## VMo9As8 in P4/m, (110) surface
DFT-PBEsol results
surface energy: 1.20 J/m2

## Co₅Pt₄Ge in P4/m, (100) surface plane
DFT (r2SCAN) results
work function: 4.78 eV

## ordered WTe₀.₂₅S₁.₇₅ in R3m
hybrid DFT (HSE06) results
calculated band gap: 1.62 eV

## Ti3AlC2 in P63/mmc, (10-11) surface
DFT (r2SCAN) results
surface energy: 2.31 J/m2

## Ba₃La₂Sb₃ in P6₃/mcm
DFT (r2SCAN) results
shear modulus: 20 GPa
Young's modulus: 51 GPa

## IrHgIn₂ in P4₂/mnm, neutral Hg vacancy, Hg-rich limit
r2SCAN+rVV10 results
formation energy: 1.46 eV

## Ti₄RuO₁₀ in P4₂/mnm
hybrid DFT (HSE06) results
calculated least direct gap: 2.19 eV

## Gd₃BiO₃ in C2/m
DFT (r2SCAN) results
largest atomic moment: 6.86 μB
magnetisation: 0.00 T
lead of parallel spins over the best other order: -9 meV per magnetic atom

## Ni₂₄Ru₃OsZn₄ in P4/mmm
DFT (r2SCAN) results
formation energy: -0.02 eV/atom

## γ-Fe₂SiO₄
r2SCAN+U results
largest atomic moment: 3.50 μB
magnetisation: 0.00 T
lead of parallel spins over the best other order: -6 meV per magnetic atom
observed: Fe2SiO4 (Pnma): ordered moment = 4.4 μB (single crystal, for Fe, single-crystal neutron diffraction)

## SiC in P4₂/mnm
a calculation of effective masses (r2SCAN on HSE06's structure, without spin-orbit coupling) results
distance from the electrons' edge to the other spin's: 0.00 eV
electrons' distance to the next band at their edge: 3.17 eV
holes' least distance to the next band, among the states near their edge: 0.00 eV
hole mass in the lightest direction: 0.47 mₑ
hole mass in the heaviest direction: 1.75 mₑ
distance from the holes' edge to the other spin's: 0.00 eV
observed: SiC (α, P63mc): hole mass = 1 m_e (weighted average)

## Li₃₁MnO₈SeCl₁₅ in P2
DFT (r2SCAN) results
shear modulus: 26 GPa
Young's modulus: 66 GPa

## WSi2N4 in P63/mmc
r2SCAN+rVV10 results
density: 6.74 g/cm³
energy above competing phases: 31 meV/atom
cohesive energy: 6.46 eV/atom

## NaPaO₃ in P4/nmm
r2SCAN+rVV10 results
volume: 12.3 Å³/atom

## La₂Ta₂O₇Cl₂ in C2/m
DFT (r2SCAN) results
bulk modulus: 133 GPa

## Mg₃HfBe₂B₂₆ in P1̄, (100) surface plane
r2SCAN+rVV10 results
semilocal electron affinity: 3.86 eV
semilocal ionisation energy: 4.53 eV